formula	space group	system	functional	remark	maximum site-projected spin moment [μ_B]	experiment
pyrophanite (MnTiO3)	R-3	-	PBE	-	4.306	ordered moment 4.529 μB (for Mn, 5 K, neutron powder diffraction)
monoclinic chromium(III) chloride	-	atomically thin sheet, 1L nanosheet	LDA	-	2.717	-
MoW3S7Se	P3m1, trigonal	neutral V_W center (site 3 of 3), 48 atoms per supercell	SCAN	-	0.025	-
HfSiC2	R3m	Y substituting for Hf, under +2.25% of biaxial strain in the (0001) plane (on the ordered crystal's own axes), 1 in 7	LDA	-	0.189	-
ilmenite nickel(II) titanate	-	-	PBE	-	1.519	ordered moment 2.25 μB (for Ni)
Ba2TiVO6	P4/mmm	-	PBE	doubtful: the smearing may have much effect on the result	0.866	-
ZrTi3O8	C222	neutral O vacancy (site 1 of 3), 36-atom cell	r2SCAN	-	0.218	-
NiO8ICl	R3	sheet, 2 layers	r2SCAN+rVV10	-	1.659	-
VTiHf2O8	C222, orthorhombic	-	LDA	-	0.843	-
copper chromium disulfide	R3m, rhombohedral	-	PBEsol	-	2.816	ordered moment 2.37 μB (for Cr, by neutron diffraction)
RuTiBa2O6	Fm-3m, cubic	-	HSE06+D3(BJ)	-	1.153	-
zinc-blende InSb	F-43m	neutral Sb vacancy, 32-atom cell	HSE06	-	0.034	-
YCrO3	Pnma	(100) surface, 11.2 Å film	LDA	not the ground state	2.930	-
cubic STO	Pm-3m, cubic	neutral V_Ti center, 35 atoms per supercell	r2SCAN	-	0.317	-
InNi3	Pm-3m, cubic	neutral N_i center, 32 atoms per supercell	PBE	-	0.038	-
VLiF4(110) slab	I41/a, tetragonal	slab thickness = 6.9 Å	PBEsol	doubtful: differences from other cells or methods may come from unequal k-meshes, smearings or other settings	1.501	-